Calculated properties

Compound  Symmetry  System  experimental value  Method  Remark  Result
α-cristobalite GeO2  -  -  -  DFT (LDA)  -  me* 0.44 m0
NbTaSe8  P422, #89  -  -  DFT (LDA)  -  mean atomic volume 22 A^3/atom
1T-HfSe2  P-3m1  -  smallest direct gap = 2.02 eV (1T, reflectivity)  PBEsol0  -  calculated Eg (direct) 2.791 eV
ZrSSe  P3m1  -  -  PBE+D3(BJ)  -  mean atomic volume 23 A^3/atom
GeSiO4  C2221, #20  +2% uniaxial strain along [001], other dimensions held  -  HSE06@PBE  -  calculated Eg (direct) 6.100 eV
Mn3CrGe4  R3, #146  -  -  DFT (r2SCAN)  -  calculated band-gap energy 0.0 eV
In2TlKC2  P-6m2, #187  -  -  DFT (r2SCAN)  -  mean atomic volume 22 A^3/atom
FeMnB8  P2/m, #10  -  -  rSCAN  -  magnetic moment per atom 0.1 μB per atom
CdZnSSe  P3m1  -1.5% biaxial strain in the (0001) plane  -  PET-OMat-S (machine-learned potential)  -  lowest zone-center optical phonon frequency (negative if imaginary) 46.06 cm⁻¹
Re2SSe3  P3m1, #156  on the lattice of W2SSe3  -  PBE+D3(BJ)  -  electronic DOS in a window of about ±0.2 eV centered on the Fermi energy 0.845 states/eV per atom
Pd2Ni2GeSi3  Pm  -1.2% biaxial strain in the (010) plane  -  MACE-MPA-0 (machine-learned potential)  -  energy relative to the unstrained structure 1.824 meV atom⁻¹; average in-plane stress (tensile positive) -1.719 GPa
Ni2FeDy4Si12  Pmm2, #25  -  -  DFT-PBE  -  mean atomic volume 17 A^3/atom
MgHgZn2Te4  P-4m2  -  -  PBE+D3  -  formation energy -0.4 eV atom⁻¹
Ag2Na2SeTe  P4mm, #99  -  -  PET-OMat-S (machine-learned potential)  -  bulk elastic modulus 32 GPa
Co2Mo  Fd-3m, #227  -  -  PET-OMat-S (machine-learned potential)  -  polycrystalline longitudinal sound velocity 6.089 km s⁻¹; shear sound speed (polycrystalline) 3.558 km s⁻¹; Debye temperature derived from elastic moduli 513.5 K
zinc-blende InP  F-43m  +2.4% biaxial strain in the (110) plane, other dimensions held  -  DFT (LDA)  -  energy relative to the unstrained structure 14.22 meV atom⁻¹; average in-plane stress (tensile positive) 3.654 GPa
ZrCl4  P2/c, #13  -  -  PBE+D3(BJ)  -  lowest zone-center optical phonon frequency (negative if imaginary) 42.57 cm⁻¹; average high-frequency dielectric constant 3.372; long-wavelength index of refraction (isotropic average) 1.836
MgZn3O4  P3m1  -  -  PW91  doubtful: it includes the strain energy of another functional's geometry  formation energy -1.8 eV atom⁻¹
cementite (Fe3C)  Pnma  +2% uniaxial strain along [001]  unstrained Fe3C (Pnma): band gap = 0 eV (a metal, no gap)  RPBE  -  calculated band-gap energy 0.0 eV
GaIn3Se4  P3m1, #156  +1.5% uniaxial strain along [1-100]  -  HSE06@PBE  -  calculated Eg (direct) 0.837 eV
zinc-blende BP  -  +2.25% biaxial strain in the (001) plane  BP (F-43m): smallest direct gap = 4.25 eV (film, photo- and electroreflectance)  hybrid DFT (HSE06)  -  calculated Eg (direct) 3.951 eV
Li2TaNbO6  R3  +1.2% uniaxial strain along [0001]  -  DFT-PBEsol  -  mean atomic volume 11 A^3/atom
SnAlNiMn  F-43m, #216  -  -  DFT-PBE  -  mass density 6.873 g/cm³; mean nearest-neighbor separation 2.730 angstrom; lattice parameter a 6.305 angstrom; mean distance d_avg of the 8 nearest atoms from the Al site 2.730 angstrom
Si4Ge3C  P-43m, #215  +3% biaxial strain in the (111) plane  -  DFT-PBE  -  electronic DOS in a window of about ±0.2 eV centered on the Fermi energy 0.066 states/eV per atom
NiCoSi2  Pmc21, #26  -1.6% biaxial strain in the (001) plane  -  DFT-PBEsol  -  lattice parameter a 3.057 angstrom; unit-cell edge length b 5.658 angstrom; unit-cell parameter c 5.273 angstrom; mass density 6.328 g/cm³; mean nearest-neighbor separation 2.250 angstrom; minimum first-shell coordination distance d_min of Ni 2.271 angstrom
Cd4Pt3  C2/m, #12  -0.5% biaxial strain in the (001) plane  -  PET-OMat-S (machine-learned potential)  -  mean atomic volume 21 A^3/atom
Na3BN2  P21/c, #14  +1.6% biaxial strain in the (100) plane  unstrained Na3BN2 (P21/c): volume = 13.87 Å³/atom (diffraction)  DFT-PBEsol  -  mean atomic volume 14 A^3/atom
ZrSiO4  Cmmm, #65  -  ZrSiO4 (zircon, tetragonal, I41/amd): highest zone-centre phonon = 1008 cm⁻¹ (Raman spectroscopy)  BLYP  without LO-TO splitting  ω_max(Γ) 797 cm⁻¹
LaTaO4  P2/c  -  -  DFT (r2SCAN)  -  Debye temperature derived from elastic moduli 397.7 K
Ni4SiGe3  Pmn21  -1.5% uniaxial strain along [001]  -  DFT (LDA)  -  electronic DOS in a window of about ±0.4 eV centered on the Fermi energy 0.278 states/eV per atom; uniaxial stress (tension positive) -2.193 GPa
half-Heusler NiHfSi  -  -2.25% biaxial strain in the (001) plane  -  PW91  -  mean atomic volume 16 A^3/atom
rock-salt LiBr  Fm-3m  at 5 GPa  LiBr (Fm-3m) at ambient pressure: a = 5.49 Å (298 K), density = 3.46 g/cm³ (theoretical density)  DFT-PBEsol  -  lattice parameter a 5.181 angstrom; mass density 4.147 g/cm³; mean nearest-neighbor separation 2.591 angstrom; minimum first-shell coordination distance d_min of Li 2.591 angstrom; longest Li–neighbour distance in the first coordination sphere 2.591 angstrom; volumetric strain -12.16 %